Calculated properties

With r2SCAN, we obtain for the (105) surface of MgCu5Cd4 (space group P4/mmm) a surface energy σ of 1.0 J m⁻².

With r2SCAN, we obtain for marcasite-type ruthenium ditelluride a heat of formation of -0.4 eV atom⁻¹. Experimentally, RuTe2 (Pa-3) has a formation enthalpy of -121.1 kJ/mol (powder, 298.15 K, Knudsen effusion mass spectrometry at 860-1030 K).

With r²SCAN+rVV10, we obtain for rock-salt indium monoselenide a calculated band gap Eg of 0.0 eV. In the lab, InSe (phase not stated) shows a band gap of 1.27 eV (single crystal, n-type, long-wavelength photoresponse cut-off, photocurrent spectrum cut-off).

Calculations on B2 YRh (space group Pm-3m) with r2SCAN yield a heat of formation of -0.9 eV atom⁻¹. Measurements on it find a formation enthalpy of -0.789 eV/atom.

With r²SCAN, from the optical spectrum, we obtain for AlZr6N8 (space group Fm-3m, No. 225) an intraband plasma frequency of 5.46 eV.

Calculations on LuAgP2S6 (space group P-31c, No. 163) with HSE06+D3 yield a calculated band gap Eg of 3.3 eV.

With r2SCAN, we obtain for Na6SrBi2Mg2HgO12 (space group P2, No. 3) a volume of 13 Å^3/atom.

Calculations on VRe (space group Pm-3m, No. 221) with r²SCAN, for the best-conducting or the mean polarisation (remark: above a zero of ε1 at 0.43 eV that is too damped to count) yield a lowest plasmon energy (best-conducting or mean polarization) of 12.39 eV.